MgCdSi2As4 in Aem2, #39 | PBEsol+D3(BJ) | calculated E_gap: 0.0 eV
Pd6Ni2AgSn3 in C2/m | BLYP | mean density of states in a window of roughly ±0.4 eV centred on E_F: 0.381 states/eV per atom
TaMo3Se6Te2 in Cm, #8, uniaxially strained by +1% along [100] | HSE06+D3(BJ) | calculated E_gap: 0.0 eV
ordered Sn0.2Si0.8 in I-4m2, #119, ε_biax = +2% in the (001) plane | GFN1-xTB (tight binding) | strain energy: 6.138 meV per atom | mean biaxial stress (tension positive): 2.053 GPa
C6H4F4Br2As2 in P-1, #2 | rVV10 | K_0: 11 GPa
CaSrSTe in R3m, #160 | r²SCAN | stiffness matrix element C13: 29.48 GPa | stiffness matrix element C33: 77.72 GPa | stiffness matrix element C44: 36.32 GPa | ν_VRH: 0.232 | polycrystalline longitudinal sound velocity: 4.601 km s⁻¹ | transverse acoustic velocity v_T in polycrystalline form: 2.718 km s⁻¹
Rb4TaNb3N8 in P-4, #81, fixed K4TaNb3N8 cell | r²SCAN | average nearest-neighbor distance: 2.169 Å | mean Rb-site bond distance (CN = 4): 2.917 Å
CdHgSSe in I-4m2, #119 | LDA | transverse acoustic velocity v_T in polycrystalline form: 1.423 km s⁻¹ | Debye temperature derived from elastic moduli: 160.9 K
TiPt2Al5 in I4/mmm, #139 | MACE-MPA-0 (machine-learned potential) | mean atomic volume: 15 Å³ per atom
ZrIrAl in P-62m, #189 | HSEsol | mean density of states in a window of roughly ±0.2 eV centred on E_F: 0.428 states/eV per atom
C10H22MgN4O16P4 in P-1, #2, P = 2 GPa | LDA | directionally averaged hole effective mass (harmonic mean): 3.345 m0
CoIn2 in Fddd, #70, P = 2.5 GPa | HSE06 | mean atomic volume: 17 Å³ per atom; vs lab value: CoIn2 (Fddd) at ambient pressure: volume = 18.46 Å³/atom (diffraction)
Ta2IrCo3Ni2 in Cmmm | HSE06 | calculated E_gap: 0.0 eV
C7H7N5O2S in P-1, #2, P = 1.5 GPa | HSEsol | calculated E_gap: 4.7 eV
Cs2NaLi2Br5 in P-1, #2 | r²SCAN | formation energy: -2.0 eV atom⁻¹
W4SO7 in R3 | vdW-DF2 | formation energy: -1.7 eV atom⁻¹
Pb3HgSe4 in P4/mmm, #123 | vdW-DF3-opt2 | mean density of states in a window of roughly ±0.2 eV centred on E_F: 0.161 states/eV per atom
SrZn5P4 in P-3m1 | LDA (VWN) | mean density of states in a window of roughly ±0.2 eV centred on E_F: 0.136 states/eV per atom
VCuGa2 in P4/mmm, #123 | PET-OMat-S (machine-learned potential) | K_0: 130 GPa
In2Li2SrP2 in R-3m | rMS-RPBEl | mean atomic volume: 22 Å³ per atom
Lu2SbO2 in I4/mmm, #139 | SevenNet-0 (machine-learned potential) | modulus of rigidity (Hill average): 22.04 GPa | VRH-averaged elastic modulus E: 59.46 GPa | stiffness matrix element C11: 125.8 GPa | stiffness matrix element C12: 97.54 GPa | stiffness matrix element C13: 30.57 GPa | stiffness matrix element C33: 75.83 GPa
Mg2NiAl in P6_3/mmc, #194, uniaxially strained by -1.5% along [1-100] | HSE06 | mean density of states in a window of roughly ±0.2 eV centred on E_F: 0.250 states/eV per atom | strain energy: 0.952 meV per atom | σ (uniaxial, tension positive): -1.477 GPa
SrPtBr6 in R-3, #148 | HSE06 | calculated E_gap: 2.5 eV
LaFe2Zn2C in P4/mmm, #123, fixed LaRu2Zn2C cell | PET-OMat-S (machine-learned potential) | modulus of rigidity (Hill average): 46.62 GPa | VRH-averaged elastic modulus E: 113.2 GPa | stiffness matrix element C11: 113.1 GPa | stiffness matrix element C12: 19.34 GPa | stiffness matrix element C13: 48.13 GPa | stiffness matrix element C33: 157.7 GPa
Li2InNiF8 in Cmmm, #65, P = 6 GPa | HSE06 | maximum atom-resolved spin moment: 0.890 μB
Hf3Pd in Pm-3n, #223 | PET-OMat-S (machine-learned potential) | softest optical mode frequency at q = 0 (negative if unstable): 56.50 cm⁻¹
KNaLiAg3P2 in R3m | PET-MAD-S 1.6+D3(BJ) (machine-learned potential) | mean atomic volume: 22 Å³ per atom
C18H14O2Se2 in P-1, #2, ε_biax = -1.5% in the (001) plane | r2SCAN+D3(BJ) (remark: doubtful) | conduction-band effective mass: 1.22 m0
Sc4In3N7 in I4/mmm, #139, I4/mmm chemical order, 57% hetero-pairs | PET-OMat-S+D3(BJ) (machine-learned potential) | modulus of rigidity (Hill average): 121.5 GPa | VRH-averaged elastic modulus E: 299.4 GPa | energy relative to the ordered I4mm structure: 15.67 meV per atom | ν_VRH: 0.232 | polycrystalline longitudinal sound velocity: 7.495 km s⁻¹ | transverse acoustic velocity v_T in polycrystalline form: 4.425 km s⁻¹
Mg2Cd2Se3Te in C2 | PBEsol | conduction-band effective mass: 0.13 m0
LaHfPO6 in P312 | r²SCAN | stiffness matrix element C13: 100.2 GPa | stiffness matrix element C33: 201.5 GPa | stiffness matrix element C44: 60.16 GPa | ν_VRH: 0.324 | polycrystalline longitudinal sound velocity: 6.253 km s⁻¹ | transverse acoustic velocity v_T in polycrystalline form: 3.189 km s⁻¹
Pb4SnSTe4 in I4/mmm, #139 | PBEsol | mean atomic volume: 32 Å³ per atom